First-principles data

formula  space group  system  theory  remark  result  observed
(001)-oriented Tl3LuInAlCl18 surface  P21212  -  r2SCAN+rVV10  -  VBM depth below vacuum (semi-local functional) 8.61 eV; electron affinity Eea calculated with a semilocal XC functional 6.97 eV  -
BeSi30N40  Pm  -  DD-r2SCANH  -  computed energy gap 4.92 eV  -
(110)-oriented Er2RhSi3 surface  Fmmm  -  r2SCAN+rVV10  -  E_vac − EF 4.10 eV  -
Ti2ZnBi  P4/mmm  -  r²SCAN  -  E_f -0.03 eV/atom  -
(10-1)-oriented Zr3NiSi3 surface  C2/m  no spin  r²SCAN  -  surface formation energy 2.16 J/m²  -
CuZn7Co15ThS32  R3m  -  r²SCAN  -  shear modulus 56 GPa; elastic modulus (E) 145 GPa  -
Ba2LuSi2O2Se4F3  P4/mmm  -  r²SCAN  -  volume per atom 24.9 A^3/atom  -
Na7CuCl8  Fm-3m  -  HSE06  -  computed energy gap 3.96 eV  -
CsGaSe3  P21/c  -  HSE06  -  computed minimum vertical gap between the valence and conduction bands 2.80 eV  optical gap = 2.17 eV (at an unstated temperature, by diffuse reflectance, on a powder)
PtSiSb  Pbca  (001) surface, slab: large  r²SCAN  -  meta-GGA (r2SCAN) adsorption energy for *H -0.09 eV; CO adsorption energy using the regularized-restored SCAN (r²SCAN) functional -0.91 eV; r²SCAN adsorption energy difference ΔE_H − ΔE_CO 0.82 eV  -
(210)-oriented Sc3Ni surface  Pnma  no spin  r²SCAN  -  E_vac − EF 3.17 eV  -
LaSb3S6  P21/c  -  HSEsol  -  net spin moment 0.00 μB per atom  -
CdGa2SiP4  Pmn21  -  r2SCAN+rVV10  -  calculated density 4.07 g/cm³; formation energy with respect to competing phases 13 meV/atom; E_coh 3.69 eV/atom  -
AuGaO2  I-4m2  neutral Ga vacancy (V_Ga), Ga-rich  r²SCAN  -  ΔEf 5.24 eV  -
Ni2Ge  C2/c  -  r²SCAN  -  volume per atom 12.0 A^3/atom  -
NbReSi2  Pbam  -  r²SCAN  -  net spin moment 0.00 μB per atom  -
Li2Mg10N3F13  I4/mmm  -  HSE06  -  computed energy gap 4.58 eV  -
zinc-blende CdS  F-43m  -  r²SCAN  -  computed energy gap 1.54 eV  band gap = 2.4 eV (zincblende, 300 K, direct)
Ti2NS2  P-3m1  -  r²SCAN  -  calculated density 3.79 g/cm³; formation energy with respect to competing phases 81 meV/atom; E_coh 5.60 eV/atom; total DOS at the Fermi energy 0.28 per eV per atom  -
Sr5Ge2Te2  Cmce  -  r²SCAN  -  volume per atom 33.2 A^3/atom  -
Hf6Ge7Se7  P2/c  -  r2SCAN+rVV10  -  calculated density 9.13 g/cm³; formation energy with respect to competing phases 87 meV/atom; E_coh 5.33 eV/atom; total DOS at the Fermi energy 0.23 per eV per atom  -
Na6LiAl3Ge2O12  P1  -  derived from HSE06, and from the study of self-trapping (r2SCAN, with the carrier's self-interaction removed), with any spin-orbit correction  -  computed bandgap with any SOC correction, minus the depth of the hole polaron level 2.03 eV  -
Ge3TeSe2  Pnma  -  r²SCAN  -  E_f -0.12 eV/atom  -
Cu2MgSnTe4  I-42m  -  r2SCAN+rVV10  -  shear modulus 19 GPa; elastic modulus (E) 51 GPa  -
(10-1)-oriented Sr6TiSi5O18 surface  C2  -  r2SCAN+rVV10  -  VBM depth below vacuum (semi-local functional) 7.22 eV; electron affinity Eea calculated with a semilocal XC functional 2.49 eV  -
ordered Cs0.5K0.5InF3  Pc  gap: HSE06, wavelength: 589, thickness: 500  r2SCAN+rVV10 with independent particles and HSE06's gap, where absorption reaches 1 per μm  by direct transitions alone, 0.17 eV above the indirect gap  absorption onset (α = 1 μm⁻¹) 4.90 eV  -
Mg2Sc2O5  C2/c  -  r²SCAN  -  calculated density 3.81 g/cm³; E_coh 6.22 eV/atom  -
(311)-oriented LaPt4Hg surface  F-43m  -  LDA  -  surface formation energy 1.78 J/m²  -
SrCrN2  P21/c  -  r²SCAN  -  volume per atom 14.8 A^3/atom  -
(101)-oriented CaPdAlSi2 surface  I-4m2  -  r²SCAN  -  surface formation energy 1.21 J/m²  -
Y8Rh3Pd21  P4/mmm  pair: Pd Rh  PET-OMATPES, in a cluster expansion on structures that the potential relaxed and DFT didn't  -  ordering energy from an MLIP-based cluster expansion 9 meV/atom  -
HfGe3O8  P2/c  -  r²SCAN  -  calculated density 6.98 g/cm³; formation energy with respect to competing phases 92 meV/atom; E_coh 5.60 eV/atom  -